| Formula | Space group | Functional | Volume [Å^3/atom] | experimental value |
|---|---|---|---|---|
| Be1 Ge1 N2 | P-3m1 | r²SCAN+rVV10 | 9.6 | - |
| Br9 Cs3 Y2 | P-3m1 | r²SCAN+rVV10 | 36.3 | Br9 Cs3 Y2 (R-3c): volume 37.16 Å³/atom (diffraction) |